Simulation summary

r²SCAN predicts that L12 TiZn$_3$ has an energy of formation of -0.22 eV/atom.
r²SCAN predicts that monoclinic CuBSeS in Cc, no. 9 has an energy of formation of -0.31 eV/atom.
r²SCAN+rVV10 predicts that orthorhombic Bi$_2$TeO$_4$Br$_2$ in Imm2, no. 44 has an energy of formation of -1.12 eV/atom.
r²SCAN predicts that cubic ReBe$_3$ in Pm$\bar{3}$m, no. 221 has an energy of formation of -0.17 eV/atom.
In the lab, LuC2 (I4/mmm) shows a formation enthalpy of -117 kJ/mol (298 K). r²SCAN+rVV10 predicts that CaC2-type lutetium dicarbide has an energy of formation of -0.34 eV/atom.
rev-vdW-DF2 gives Li4H3 in P4/mmm an energy of formation of -0.33 eV/atom.
In the lab, InI (Cmcm) shows a formation enthalpy of -116 kJ/mol, or -0.601 eV/atom (298 K). r²SCAN+rVV10 gives InI in Pm-3m an energy of formation of -0.46 eV/atom.
In experiments on Cu2SnS3 (Cc), the formation enthalpy is -264 kJ/mol (from its formation enthalpy from sulphides). r²SCAN+rVV10 gives monoclinic dicopper tin trisulfide (Cu$_2$SnS$_3$) in Cc, no. 9 an energy of formation of -0.43 eV/atom.
r²SCAN predicts that Na2TlGe3Cl9 in P3c1 has an energy of formation of -1.25 eV/atom.
r²SCAN+rVV10 gives hexagonal HfTaB$_4$ in P6/mmm, no. 191 an energy of formation of -0.91 eV/atom.
r²SCAN+rVV10 predicts that monoclinic Y$_4$HgCl$_{12}$ in C2/m, no. 12 has an energy of formation of -2.52 eV/atom.
r²SCAN predicts that orthorhombic CaRh in Pnma, no. 62 has an energy of formation of -0.31 eV/atom.